Computed values

HSE06 gives orthorhombic CsKLi4AsP [Pmm2, No. 25] (remark: without LO-TO splitting) a highest optical phonon frequency at Γ of 463 cm^-1.

HSE06 predicts that rhombohedral Ta2PtAl3 [R-3m, No. 166] (remark: without LO-TO splitting) has a highest optical phonon frequency at Γ of 548 cm^-1.

GGA-PBEsol gives trigonal Ca3SSe2 [P-3m1, No. 164] (external pressure of 1 GPa) (remark: without LO-TO splitting) a highest optical phonon frequency at Γ of 291 cm^-1.

GGA-PBEsol gives monoclinic Te3SeO8 [C2, No. 5] (remark: without LO-TO splitting) a highest optical phonon frequency at Γ of 768 cm^-1.

GGA-PBEsol predicts that orthorhombic Sr2SnO4 [Pbam, No. 55] (remark: without LO-TO splitting) has a highest optical phonon frequency at Γ of 583 cm^-1.

r²SCAN gives B2 CsBr (remark: without LO-TO splitting) a highest optical phonon frequency at Γ of 71 cm^-1. When it is measured, the highest zone-centre phonon is 76.39 cm⁻¹ (measured phonon dispersion).

r²SCAN gives In4AlAs3Sb2 [R3m] (+1.5% biaxial strain in the (0001) plane) (remark: without LO-TO splitting) a highest optical phonon frequency at Γ of 315 cm^-1.

HISS gives Ag2AlAsS4 [P1] (remark: doubtful: this method may have relaxed the cell to another structure than the given one; without LO-TO splitting) a highest optical phonon frequency at Γ of 525 cm^-1.

PET-OMat-S+D3(BJ) (machine-learned potential) gives Al5AsSb4 [I-4] (remark: without LO-TO splitting) a highest optical phonon frequency at Γ of 335 cm^-1.

optB88-vdW gives HfSn2S6 [R-3] (at 0.5 GPa) (remark: without LO-TO splitting) a highest optical phonon frequency at Γ of 320 cm^-1.

GGA-PBEsol predicts that orthorhombic Cs2Pb2I2Cl3Br [Amm2, No. 38] (strained +1.8% in shear between [100] and [001]) (remark: without LO-TO splitting) has a highest optical phonon frequency at Γ of 218 cm^-1.

r²SCAN predicts that CsKRb2Li4Te4 [I4mm] (-1.5% biaxial strain in the (001) plane) (remark: without LO-TO splitting) has a highest optical phonon frequency at Γ of 325 cm^-1.

PET-MAD-S 1.6 (machine-learned potential) gives hexagonal LaPdSi [P-6m2, No. 187] (under uniaxial strain of +2.4% in the [1-100] direction, other dimensions fixed) (remark: without LO-TO splitting) a highest optical phonon frequency at Γ of 256 cm^-1.

GGA-PBEsol gives rhombohedral Ti3Mo2 [R-3m, No. 166] ((0001) plane strained biaxially by +1%) (remark: without LO-TO splitting) a highest optical phonon frequency at Γ of 250 cm^-1.

Stillinger-Weber (force field) gives orthorhombic Hg4CdSe2Te3 [Imm2, No. 44] ((010) plane strained biaxially by -0.5%) (remark: without LO-TO splitting) a highest optical phonon frequency at Γ of 230 cm^-1.

r²SCAN predicts that Rb4AgH5 [R-3m] (remark: without LO-TO splitting) has a highest optical phonon frequency at Γ of 845 cm^-1.

HSE06 predicts that cubic NiIn2 [Fm-3m, No. 225] ((001) plane strained biaxially by +2%) (remark: without LO-TO splitting) has a highest optical phonon frequency at Γ of 166 cm^-1.

r²SCAN predicts that monoclinic CaV2O6 [C2/m, No. 12] ((001) plane strained biaxially by -3%) (remark: without LO-TO splitting) has a highest optical phonon frequency at Γ of 1005 cm^-1. Measurements on unstrained CaV2O6 (C2/m) find a highest zone-centre phonon of 958 cm⁻¹ (powder, Raman spectroscopy).

GGA-PBEsol gives tetragonal Tl2CdZnF6 [P4/mmm, No. 123] ((001) plane strained biaxially by +2.4%) (remark: without LO-TO splitting) a highest optical phonon frequency at Γ of 488 cm^-1.

r²SCAN gives CsK4CuO2Se [P4/mmm] (-1.5% uniaxial strain along [001]) (remark: without LO-TO splitting) a highest optical phonon frequency at Γ of 651 cm^-1.

SevenNet-l3i5 (machine-learned potential) predicts that CdPdNiIn [F-43m] (remark: without LO-TO splitting) has a highest optical phonon frequency at Γ of 163 cm^-1.

r²SCAN+rVV10 predicts that TaGa2F8 [C2/m] (remark: without LO-TO splitting) has a highest optical phonon frequency at Γ of 723 cm^-1.

GGA-PBEsol gives YZr2Rh3 [P4/mmm] (remark: without LO-TO splitting) a highest optical phonon frequency at Γ of 196 cm^-1.

r²SCAN predicts that orthorhombic ordered Cd0.25Hg0.75Te [Amm2, No. 38] (strained +5.4% in shear between [001] and [100]) (remark: without LO-TO splitting) has a highest optical phonon frequency at Γ of 142 cm^-1.

HSE06 predicts that hexagonal Nb5Zn [P-62m, No. 189] (remark: without LO-TO splitting) has a highest optical phonon frequency at Γ of 239 cm^-1.

GGA-PBEsol predicts that orthorhombic Mg2PN3 [Cmc21, No. 36] (uniaxially strained by +0.5% along [001]) (remark: without LO-TO splitting) has a highest optical phonon frequency at Γ of 985 cm^-1.

GGA-PBEsol predicts that Cu2MnSnSSe3 [Cm] (remark: without LO-TO splitting) has a highest optical phonon frequency at Γ of 308 cm^-1.

optB88-vdW predicts that Al3BN2P2 [P-4m2] (+2.4% biaxial strain in the (001) plane, other dimensions held) (remark: without LO-TO splitting) has a highest optical phonon frequency at Γ of 671 cm^-1.

HSE06 gives tetragonal Ti2VSi2 [P4/mbm, No. 127] (uniaxially strained by +0.5% along [110]) (remark: without LO-TO splitting) a highest optical phonon frequency at Γ of 504 cm^-1.

r²SCAN+D3(BJ) predicts that delafossite YCuO2 [R-3m] (+2% uniaxial strain along [11-20], other dimensions held) (remark: without LO-TO splitting) has a highest optical phonon frequency at Γ of 674 cm^-1.

r²SCAN gives trigonal Ba3OS2 [P-3m1, No. 164] (remark: without LO-TO splitting) a highest optical phonon frequency at Γ of 299 cm^-1.

r²SCAN predicts that trigonal Sn3Ge8Si [P3m1, No. 156] (strained +6.75% in shear between [11-20] and [0001]) (remark: without LO-TO splitting) has a highest optical phonon frequency at Γ of 368 cm^-1.